Compound & Space group & Case & Theory & Remark & Result & observed \\
\hline
yavapaiite-type BaGeP2O8 & C2/m, #12 & -1% uniaxial strain along [100] & DFT (PBEsol) & doubtful & direction-averaged hole mass m_h (harmonic mean) 2.117 m0 & - \\
Zn2MgO3 & Cm, #8 & - & DFT (LDA) & - & calculated energy band gap 1.5 eV & Zn2MgO3 (alloy, P63mc): band gap 3.99 eV (film, optical transmission) \\
Hf2Ti2CrC5 & R-3m & -1% biaxial strain in the (0001) plane & DFT (PBEsol) & - & relative change in the (0001) interplanar spacing 0.621 % & - \\
SnSrSi2 & P4/mmm, #123 & at 0.5 GPa & DFT (PBE) & - & calculated energy band gap 0.0 eV & - \\